Simulation summary

ordered Al0.75In0.25N in I4/mmm; PET-OMAD-S (machine-learned potential); volume 9.5 Å³ per atom
Cd3Hg2Zn2Te7 in R3m, +1.5% biaxial strain parallel to (0001); Stillinger-Weber (force field); volume 32.7 Å³ per atom
CuPt-ordered Ga0.5Al0.5As, under 1 GPa pressure; DFT-PBE; volume 23.3 Å³ per atom
Ba2TiSnO6 in Pmm2; rigid-ion Morse (force field) (remark: doubtful); volume 13.4 Å³ per atom
CuPt-type In0.5Al0.5P; GFN1-xTB (tight binding); volume 23.8 Å³ per atom
PtNiGe in Pm, ε_[001] = +2%, uniaxial; DFT-PBEsol; volume 13.6 Å³ per atom
SiGe in Pmm2; GFN1-xTB (tight binding); volume 23.1 Å³ per atom
Ni3Ag2CuSn2 in Pmm2, +2% biaxial strain in the (001) plane; DFT-r2SCAN; volume 14.8 Å³ per atom
Ge3SiO8 in P2/m; rigid-ion Morse (force field); volume 9.1 Å³ per atom
Si5Ge2Sn3 in Cm; GFN1-xTB (tight binding); volume 25.2 Å³ per atom
Hf2TiVO8 in Cm, +2.4% biaxial strain parallel to (001); MACE-MPA-0+D3(BJ) (machine-learned potential); volume 13.8 Å³ per atom
α-tungstia in P4/nmm, -1.6% biaxial strain parallel to (001); WC; volume 13.7 Å³ per atom [experiment: unstrained WO3 (P4/nmm): volume = 13.83 Å³/atom (diffraction)]
La4MnOS6 in P63mc; PET-OMat-S (machine-learned potential) (remark: not the ground state); volume 22.4 Å³ per atom [experiment: volume = 22.12 Å³/atom (diffraction)]
GdYTe2 in P-6m2, +2.4% biaxial strain in the (11-20) plane; SevenNet-l3i5 (machine-learned potential); volume 30.9 Å³ per atom
ordered W0.5Mo0.5Se2 in P-6m2, +1% biaxial strain parallel to (0001); rev-vdW-DF2; volume 20.9 Å³ per atom
Sr2NiMoO6 in I4/m, +3% uniaxial strain along [100]; DFT-PBEsol; volume 12.1 Å³ per atom [experiment: unstrained Sr2NiMoO6 (I4/m): volume = 12.16 Å³/atom (diffraction)]